Calculated properties

With MACE-MPA-0 (machine-learned potential), we obtain for monoclinic Sr$_2$Ca$_4$Te$_3$Se$_3$ [C2/m, no. 12] a G$_{VRH}$ of 25.98 GPa, a VRH Young's modulus of 63.55 GPa, a Γ-point frequency of the computational cell's topmost phonon branch of 199.9 cm⁻¹, a formation energy referenced to the Immm phases of SrCa$_2$Te$_3$ and SrCa$_2$Se$_3$ of 20.60 meV atom⁻¹, a ν (Hill average) of 0.223 and a longitudinal acoustic velocity (polycrystalline average) of 4.154 km s⁻¹.
Calculations on monoclinic ordered In$_{0.625}$Al$_{0.375}$P [Cm, no. 8] (at the lattice parameters of In$_5$Al$_3$As$_8$) with DSH yield a computed bandgap of 1.58 eV.
Calculations on hexagonal Ta$_4$AlC$_2$As [P-6m2, no. 187] with SCAN yield a density of states N(E) averaged over approximately E$_F$ ± 0.2 eV of 0.322 states/eV per atom.
With PET-MAD-S 1.6+D3(BJ) (machine-learned potential), we obtain for AgCNS [C2/c] (at 4 GPa) a volume per atom of 15.3 Å³/atom. In the lab, AgCNS (C2/c) at ambient pressure shows a volume of 18.00 Å³/atom (293 K, diffraction).